Calculated properties

With DFT (r2SCAN), we obtain for Ba2As (P-3m1) an average volume per atom of 54 Å^3/atom. When Ba2As (I4/mmm) is measured, the volume is 38.07 Å³/atom (diffraction).
Calculations on orthorhombic LaInO3 (Pnma) with r2SCAN+rVV10 yield an average volume per atom of 14 Å^3/atom. When it is measured, the volume is 13.97 Å³/atom (295 K, diffraction).
Calculations on α-elemental mercury with r2SCAN+rVV10 yield an average volume per atom of 25 Å^3/atom. Experiment gives it a volume of 23.35 Å³/atom (diffraction).
Calculations on orthorhombic vanadia (#62) with DFT (r2SCAN) yield an average volume per atom of 13 Å^3/atom. Experiment gives V2O5 (Pmmn) a volume of 12.91 Å³/atom (diffraction).
With DFT (r2SCAN), we obtain for orthorhombic CaPtZn (#62) an average volume per atom of 20 Å^3/atom.
Calculations on monoclinic Ga7SbSe20 (#8) with rev-vdW-DF2 yield an average volume per atom of 26 Å^3/atom.
With r2SCAN+rVV10, we obtain for hexagonal InGaO3 (P63/mmc) an average volume per atom of 11 Å^3/atom. Experimentally, it has a volume of 11.42 Å³/atom (diffraction).
With DFT (r2SCAN), we obtain for NpSc5Ru6 (Cmmm) an average volume per atom of 17 Å^3/atom.